Formula	Space group	System	Method	Volume [Å³ per atom]	measured
Na1 P1 Sr1	P-62m	+1% isotropic strain within the (0001) plane	RPBE	27.1	-
Ga8 Gd2 Rh1	P4/mmm	-	PBE+U	19.3	-
Ga7As6Sb	R3m	-	PET-OMAD-S (machine-learned potential)	23.5	-
L10 NiFe	P4/mmm	-2.4% biaxial strain in the (001) plane	MEAM (force field)	11.1	unstrained NiFe (P4/mmm): volume = 11.49 Å³/atom (diffraction)
Ge1 Hf3 O8	P-43m	-	PET-OMAD-S (machine-learned potential)	10.5	-
Ni1 O2	Fd-3m	-	PBE+D3(BJ)	10.3	-
rock-salt NbC	Fm-3m	-	GGA-PBEsol	11.0	volume = 11.16 Å³/atom (diffraction)
delafossite CuAlO2	R-3m	-	GGA-PBEsol	9.3	volume = 10.04 Å³/atom (diffraction)